Computed values

Within DFT (PBEsol), tetragonal Ta4Au in I4/m, no. 87 is found to have a volume per atom of 17.5 Å³/atom.
Within HSE06 hybrid DFT, tetragonal Ga2Se2Te in I41md, no. 109 ([001] axis strained uniaxially by +0.5%) is found to have a volume per atom of 29.6 Å³/atom. In the lab, unstrained Ga2Se2Te (I41md) shows a volume of 28.26 Å³/atom (diffraction).
Within DFT (PBEsol), rhombohedral Ca2HgZnTe4 in R3m, no. 160 is found to have a volume per atom of 36.4 Å³/atom.
AlB2As3 in P3m1 was studied in r2SCAN meta-GGA, where its volume per atom equals 16.6 Å³/atom.
Within r2SCAN meta-GGA, tetragonal Sc4Co in I4/m, no. 87 (+1% biaxial strain parallel to (100)) is found to have a volume per atom of 21.0 Å³/atom.
tetragonal LiSrP in P4/nmm, no. 129 was studied in r2SCAN+SOC, where its volume per atom equals 21.8 Å³/atom.
Within r2SCAN meta-GGA, hexagonal CdTa3B8 in P6/mmm, no. 191 (remark: doubtful: it relaxed to a cell whose proportions differ from the given one's by over 8%) is found to have a volume per atom of 10.6 Å³/atom.
zinc-blende CdS in F-43m was studied in DFT (PBEsol), where its volume per atom equals 24.7 Å³/atom. Measurements on it find a volume of 24.81 Å³/atom (diffraction).
monoclinic AlBiSe3 in C2/m, no. 12 was studied in MACE-MPA-0+D3(BJ) (machine-learned potential), where its volume per atom equals 27.5 Å³/atom.
tetragonal SrCa2Au3 in P4/mmm, no. 123 was studied in MS-B86bl, where its volume per atom equals 25.5 Å³/atom.
NiAs-type SnCu was studied in r2SCAN meta-GGA, where its volume per atom equals 18.6 Å³/atom. As measured, it has a volume of 19.33 Å³/atom (diffraction).
Within r2SCAN meta-GGA, Sc3Zn2Ga in P-3m1 (+0.8% biaxial strain in the (0001) plane) is found to have a volume per atom of 18.8 Å³/atom.
Within TM, trigonal MgZn2P2 in P-3m1, no. 164 (remark: doubtful: the cell isn't fully relaxed) is found to have a volume per atom of 16.8 Å³/atom.
Within r2SCAN meta-GGA, HfZr3N4 in Pm-3m is found to have a volume per atom of 11.9 Å³/atom.
Within r2SCAN meta-GGA, trigonal LuHfSbO6 in P312, no. 149 is found to have a volume per atom of 12.9 Å³/atom.
hexagonal WMo4C5 in P-6m2, no. 187 was studied in DFT (PBEsol), where its volume per atom equals 10.2 Å³/atom.
Within rVV10, monoclinic ZnPS3 in C2/m, no. 12 is found to have a volume per atom of 20.4 Å³/atom.
GeHf3O8 in P2/m was studied in DFT-LDA, where its volume per atom equals 11.5 Å³/atom.
tetragonal Hf2N2O in I4/mmm, no. 139 was studied in TM, where its volume per atom equals 17.2 Å³/atom.
Within HSE12, Ca2CuS3 in Immm is found to have a volume per atom of 21.0 Å³/atom.
Within r2SCAN+SOC, tetragonal LiGaSnS4 in I-4, no. 82 is found to have a volume per atom of 23.4 Å³/atom.
rhombohedral Cu5Ge in R32, no. 155 (+0.8% biaxial strain parallel to (0001)) was studied in r2SCAN-L, where its volume per atom equals 12.5 Å³/atom.
Within DFT (PBEsol), cotunnite-type calcium fluoride is found to have a volume per atom of 12.2 Å³/atom. When CaF2 (Fm-3m) is measured, the volume is 13.59 Å³/atom (diffraction).
trigonal RbCdIrCl6 in P312, no. 149 was studied in TM, where its volume per atom equals 29.3 Å³/atom.
Within DFT (PBEsol), CaGeTe2 in Pm is found to have a volume per atom of 29.3 Å³/atom.
orthorhombic SrYZn4 in Immm, no. 71 was studied in rev-vdW-DF2, where its volume per atom equals 22.2 Å³/atom.
Within HSE06 hybrid DFT, α-strontium metasilicate is found to have a volume per atom of 15.0 Å³/atom. Measurements on it find a volume of 14.92 Å³/atom (293 K, diffraction).
Within mBEEF, rutile vanadium dioxide is found to have a volume per atom of 9.8 Å³/atom. Experimentally, it has a volume of 9.77 Å³/atom (diffraction).
triclinic AgMnInS3 in P1, no. 1 (+2% biaxial strain parallel to (001)) was studied in r2SCAN meta-GGA, where its volume per atom equals 24.0 Å³/atom.
rhombohedral InGeSb2 in R-3m, no. 166 was studied in OFR2, where its volume per atom equals 25.5 Å³/atom.
rhombohedral Lu2C3N6 in R32, no. 155 (+1.5% biaxial strain parallel to (10-10)) was studied in r2SCAN meta-GGA, where its volume per atom equals 15.3 Å³/atom. As measured, unstrained Lu2C3N6 (R32) has a volume of 15.16 Å³/atom (293 K, diffraction).
Within PET-OMat-S (machine-learned potential), A15 Mo3Ir ([111] axis strained uniaxially by -1%) is found to have a volume per atom of 15.4 Å³/atom.